Formula  Symmetry  Case  Method  Remark  Result  experiment
BiTaS4  P2/m  -  DFT-LDA  -  shear modulus (Hill average) 31.78 GPa; Young's modulus (Hill average) 77.23 GPa; Poisson's ratio (Hill average) 0.215  -
titanium tantalum niobium sulfide TiTa2NbS8  P2/m, monoclinic  shear strain of +1.8% between the [100] and [001] directions  r2SCAN+D3(BJ)  -  density of states within about 0.4 eV of the Fermi level 0.471 states/eV per atom; energy relative to the unstrained cell 0.344 meV/atom; shear stress 0.303 GPa  -
HfMoSiC3  P3m1, trigonal  -  PET-OMat-S (machine-learned potential)  -  elastic constant C44 49.50 GPa; Poisson's ratio (Hill average) 0.360; longitudinal speed of sound in a polycrystal 5.936 km/s; transverse speed of sound in a polycrystal 2.778 km/s; elastic Debye temperature 394.8 K  -
chromium tantalum niobium boride CrTa4NbB6  P2/m, monoclinic  -  GGA-PBEsol  without LO-TO splitting  highest zone-center phonon frequency 707 cm-1  -
Sc2S3  Fddd  -1.6% uniaxial strain along [001]  LC-ωPBE  -  theoretical band gap 6.56 eV  Sc2S3 (Fddd): optical gap = 2.53 eV (at an unstated temperature, by diffuse reflectance, on a powder)
strontium lanthanum manganese oxide Sr2LaMn2O7  I4mm, tetragonal  FM  HSE  -  net magnetic moment 0.58 μB/atom  -
intermetallic NbW4Cr5  P4/mmm, tetragonal  -  GGA-PBEsol  -  elastic constant C33 509.2 GPa; elastic constant C44 99.06 GPa; Poisson's ratio (Hill average) 0.310; longitudinal speed of sound in a polycrystal 5.818 km/s; transverse speed of sound in a polycrystal 3.054 km/s; elastic Debye temperature 425.9 K  -
strontium magnesium silicide SrMgSi  Pnma, orthorhombic  +2% uniaxial strain parallel to [100]  r²SCAN  -  energy relative to the unstrained cell 2.923 meV/atom; uniaxial stress, positive in tension 1.863 GPa  -
Ba2AlSnP  P21/m  -  r²SCAN  -  volume 35.4 Å³/atom  -
intermetallic V6PtAl  Pm-3, cubic  -  GGA-PBEsol  -  volume 13.4 Å³/atom  -
Pd3Ag2  P4/mmm  +2% biaxial strain in the (001) plane  MVS  doubtful  density of states within about 0.2 eV of the Fermi level 0.800 states/eV per atom  -
titanium indium silicide Ti2InSi  P4/mmm, tetragonal  -  GGA-PBEsol  without LO-TO splitting  highest zone-center phonon frequency 370 cm-1  -
NiMnO2F2  Cmmm, orthorhombic  -  rVV10  not the ground state  bulk modulus 137 GPa  -
ZrNbSe3Te  Pm, monoclinic  biaxially strained by +3% in the (001) plane, cell otherwise fixed  optB88-vdW  -  theoretical band gap 0.00 eV  -
NaBi2S3F  P21/m  -  rev-vdW-DF2  doubtful: it includes the strain energy of another functional's geometry  formation energy -1.04 eV/atom  -
CuSiS2Se  C2/m  -  HSE  -  theoretical band gap 0.00 eV  -
lead bismuth sulfide Pb2Bi2S5  P-3m1, trigonal  P-3m1 ordering, 0% unlike pairs  r2SCAN+rVV10  -  theoretical band gap 0.00 eV  -
magnesium cadmium zinc oxide Mg2CdZn2O5  I-4m2, tetragonal  -  GGA-PBEsol  -  volume 12.6 Å³/atom  -
Mg2GeO4  C2/m  on the lattice of Mg2SnO4  mTASK  doubtful: a control may not isolate what it is meant to, or may not be quite as described  hole mass (harmonic mean over directions) 2.402 m_e; median energy of the optical transitions 13.12 eV  -
intermetallic YMn2Ga2  I4/mmm, tetragonal  -  SCAN+rVV10  not the ground state; doubtful  volume 18.2 Å³/atom  -
lanthanum copper gold germanide LaCuAuGe2  I-4m2, tetragonal  -  GGA-PBEsol  -  density of states within about 0.2 eV of the Fermi level 0.267 states/eV per atom; shear modulus (Hill average) 42.05 GPa; Young's modulus (Hill average) 111.5 GPa; elastic constant C11 174.2 GPa; elastic constant C12 54.09 GPa; elastic constant C13 82.74 GPa  -
Ca2ZnSeO6  R3, rhombohedral  lattice parameters set to Ca2ZnWO6 values  DD-RSH-CAM  -  theoretical band gap 3.67 eV  -
tungsten molybdenum titanium selenide WMo2TiSe8  P3m1, trigonal  -  r2SCAN+D3(BJ)  -  volume 20.8 Å³/atom  -
rock-salt RbF  Fm-3m  +1% uniaxial strain along [110]  PET-OMat-S+D3(BJ) (machine-learned potential)  -  energy relative to the unstrained cell 0.202 meV/atom; uniaxial stress, positive in tension 0.302 GPa  -